Computed values

Q: What does r²SCAN give for HfB in Fm-3m, #225 (constrained to the HfC lattice)?
A: The isotropic Poisson ratio (VRH) is 0.305, the speed of sound (longitudinal, polycrystalline) is 5.930 km/s, the v<sub>t</sub> (polycrystal) is 3.138 km/s and the Debye temperature Θ<sub>D</sub> from the average sound velocity is 450.7 K.

Q: What does GGA-PBE give for Ni2GeNb in Pmmn?
A: The electronic DOS in a window of about ±0.2 eV centered on the Fermi energy is 0.923 states/eV per atom.

Q: What does r2SCAN+rVV10 give for ReMoSe<sub>4</sub> in P-6m2, #187?
A: The electronic DOS in a window of about ±0.2 eV centered on the Fermi energy is 0.540 states/eV per atom.

Q: What does GW (G₀W₀@PBEsol) give for zincblende BP?
A: The computed E<sub>g</sub> is 1.8 eV.
Experimentally, BP (F-43m) has a band gap of 2.1 eV (zincblende, 300 K).

Task: estimate the PBE+D3(BJ) result for PtSnS<sub>2</sub>Se<sub>2</sub> in C2/m, #12.
Answer: computed E<sub>g</sub> 0.0 eV

Q: What does GGA-PBE give for Hf<sub>5</sub>CN<sub>4</sub> in C2/m, #12 (-1.5% [010] uniaxial strain)?
A: The average volume per atom is 12 Å3/atom.

Task: estimate the BLYP result for NbTaRb₂O₆ in Pm, no. 6 (on the lattice of K2TaNbO6) (remark: doubtful).
Answer: hole effective mass (harmonic mean over directions) 1.462 m0

Task: estimate the GGA-PBE result for NbAlPb<sub>2</sub>O<sub>6</sub> in P4/mmm, #123.
Answer: lattice parameter a 3.984 Å, cell length c 7.891 Å, theoretical density 8.355 g/cm3, nearest-neighbor distance averaged over all atoms 2.107 Å, d<sub>min</sub>(Al–first shell) 1.950 Å and longest Al–X distance (X = first-shell neighbor) 1.992 Å

Task: estimate the DFT-LDA result for ZnTe in P6<sub>4</sub>22, #181.
Answer: minimum optical phonon frequency ω<sub>min</sub> at the Γ point (imaginary modes negative) 43.63 cm^-1

Q: What does AM05 give for rock-salt ZrC in Fm-3m?
A: The average volume per atom is 13 Å3/atom.
Experiment gives it a volume of 12.98 Å³/atom (298 K, diffraction).

Task: estimate the GGA-PBE result for TiGeO<sub>4</sub> in Cmmm, #65 (remark: without LO-TO splitting).
Answer: highest phonon wavenumber at q = 0 (without LO–TO splitting) 772 cm^-1

Task: estimate the r²SCAN result for LiNi3Cu3Ga in Amm2 (on the lattice of LiNi3Cu3Sn).
Answer: computed E<sub>g</sub> 0.0 eV

Q: What does MACE-MPA-0 (machine-learned potential) give for PbMgNa<sub>2</sub> in P6<sub>3</sub>/mmc, #194?
A: The average volume per atom is 29 Å3/atom.
Experiment gives it a volume of 28.75 Å³/atom (293 K, diffraction).

Task: estimate the HSE06@PBE result for GaInS<sub>2</sub> in P-6m2, #187 (-0.75% [1-100] uniaxial strain).
Answer: computed E<sub>g</sub> 1.9 eV

Task: estimate the PET-MAD-S 1.6+D3(BJ) (machine-learned potential) result for MoSnS<sub>4</sub> in P-6m2, #187.
Answer: minimum optical phonon frequency ω<sub>min</sub> at the Γ point (imaginary modes negative) 37.38 cm^-1

Task: estimate the GFN1-xTB (tight binding) result for AlB<sub>3</sub>As<sub>4</sub> in Imm2, #44 (remark: doubtful: it relaxed to a cell whose proportions differ from the given one's by over 8%).
Answer: electronic DOS in a window of about ±0.2 eV centered on the Fermi energy 0.188 states/eV per atom

Q: What does GGA-PBE give for orthorhombic ZnGeN<sub>2</sub>?
A: The m<sub>e</sub>* is 0.17 m0.

Task: estimate the GGA-PBEsol result for SrAu2As2 in P4/nmm (remark: doubtful: it includes the strain energy of another functional's geometry).
Answer: E<sub>form</sub> -0.5 eV/atom

Q: What does GGA-PBE give for fluorite-type MgF<sub>2</sub> (-3% [110] uniaxial strain)?
A: The m<sub>e</sub>* is 0.50 m0.

Task: estimate the DFT-LDA result for Al4GaN5 in R-3m (remark: doubtful: it includes the strain energy of another functional's geometry).
Answer: E<sub>form</sub> -1.6 eV/atom

Q: What does GGA-PBEsol give for SnCd<sub>2</sub>GeO<sub>6</sub> in R3, #146?
A: The hole effective mass (harmonic mean over directions) is 1.976 m0.

Task: estimate the PET-OMat-S (machine-learned potential) result for K2TaNbO6 in P4/mmm (-1.2% uniaxial strain along [001]) (remark: without LO-TO splitting).
Answer: highest phonon wavenumber at q = 0 (without LO–TO splitting) 836 cm^-1

Q: What does GFN1-xTB (tight binding) give for Al2PAs in Pmn21 (+1.6% biaxial strain in the (001) plane, other dimensions held)?
A: The energy difference ΔE with respect to the unstrained lattice is 5.454 meV/atom and the average in-plane normal stress (+ tensile, − compressive) is 2.456 GPa.

Q: What does DFT-LDA give for Tl3Ge in P63/mmc?
A: The theoretical density is 11.40 g/cm3, the nearest-neighbor distance averaged over all atoms is 3.219 Å, the lattice parameter a is 6.599 Å, the cell length c is 5.300 Å and the average Ge-site bond length (12 nearest neighbors) is 3.267 Å.

Task: estimate the GGA-PBEsol result for NbTaLa<sub>2</sub>O<sub>8</sub> in P2, #3.
Answer: average volume per atom 14 Å3/atom

Q: What does r²SCAN give for SnSiO3 in P2/c?
A: The m<sub>e</sub>* is 0.37 m0.

Q: What does DFT-LDA give for SrBaF<sub>4</sub> in P4/nmm, #129 (+1% (001) biaxial strain)?
A: The energy difference ΔE with respect to the unstrained lattice is 1.418 meV/atom and the average in-plane normal stress (+ tensile, − compressive) is 1.337 GPa.

Q: What does PBE+D3(BJ) give for ReMoW<sub>2</sub>Se<sub>8</sub> in P3m1, #156 (-2.25% (10-10) biaxial strain)?
A: The average volume per atom is 19 Å3/atom.

Task: estimate the GGA-PBEsol result for Y3ScCu4 in Im-3m (+3% biaxial strain in the (001) plane) (remark: doubtful).
Answer: energy difference ΔE with respect to the unstrained lattice 12.88 meV/atom

Task: estimate the MACE-MPA-0 (machine-learned potential) result for PbLi<sub>4</sub>Se<sub>2</sub>I<sub>2</sub> in P4/mmm, #123.
Answer: Hill-averaged shear modulus G<sub>H</sub> 11.71 GPa, VRH Young's modulus 30.76 GPa, c<sub>11</sub> 46.81 GPa, c<sub>12</sub> 22.71 GPa, c<sub>13</sub> 18.91 GPa and c<sub>33</sub> 35.93 GPa

Task: estimate the PET-OMAD-S (machine-learned potential) result for Ge<sub>2</sub>SSe in R-3m, #166 (at 6 gigapascals) (remark: without LO-TO splitting).
Answer: highest phonon wavenumber at q = 0 (without LO–TO splitting) 207 cm^-1

Task: estimate the GGA-PBEsol result for zincblende InSb.
Answer: average volume per atom 34 Å3/atom
In the lab, InSb (F-43m) shows a volume of 33.85 Å³/atom (diffraction).